DFT results

formula, symmetry, theory, cell volume per atom [Å³/atom], observed
WICl₂, "Cmcm, orthorhombic", r2SCAN+U, 33.4, -
SnGd₂I₂, "P-3m1, trigonal", r2SCAN+rVV10, 36.0, -
TaS2, P-3m1, DFT-PBE, 22.2, TaS2 (Fmm2): volume 35.06 Å³/atom (diffraction)
GaIn₃S₄, "R3m, rhombohedral", DFT (r2SCAN), 26.2, -
V₂AuF₃, "I4/mmm, tetragonal", r2SCAN+U, 16.8, -
KAu2Bi, P4/nmm, r2SCAN+rVV10, 28.1, -
Co₂NpGe₂, "I4/mmm, tetragonal", DFT (r2SCAN), 16.2, -
Fe₄Ni₃Li₄O₁₁, "C2/m, monoclinic", r2SCAN+U, 8.9, -
GaZnNa, "Imma, orthorhombic", DFT (r2SCAN), 18.7, -
La3Pd5Si, Imma, DFT (r2SCAN), 21.1, -
ZnIn2S4, C2/c, DFT-PBE, 26.6, ZnIn2S4 (R3m): volume 22.90 Å³/atom (diffraction)
Na₄TeO₅, "P-1, triclinic", DFT (r2SCAN), 12.1, volume 11.88 Å³/atom (diffraction)
wurtz-stannite HgAg₂GeS₄, -, DFT (r2SCAN), 23.1, -
W₂TaC₂, "Cmcm, orthorhombic", DFT (r2SCAN), 11.7, -
K3OF, R-3, DFT (r2SCAN), 22.9, -
HP₂OF₅, "P2₁/m, monoclinic", r2SCAN+rVV10, 14.2, -
PbFe2O4, P6322, r2SCAN+U, 15.4, -
Bi₂ZnMgBa, "P3m1, trigonal", DFT (r2SCAN), 32.6, -
Be₂Ni₃Zr, "P6/mmm, hexagonal", DFT (r2SCAN), 11.4, -
FeBa₂O₃, "P1, triclinic", r2SCAN+U, 18.4, -
EuLiF₃, "P6₃/m, hexagonal", hybrid DFT (HSE06), 11.7, -
C₂O₂S₃, "P2₁, monoclinic", r2SCAN+D4, 18.2, -
Ba2VSi2O8, P4bm, r2SCAN+U, 14.6, volume 14.53 Å³/atom (diffraction)
YAlF6, R-3, DFT (r2SCAN), 14.6, -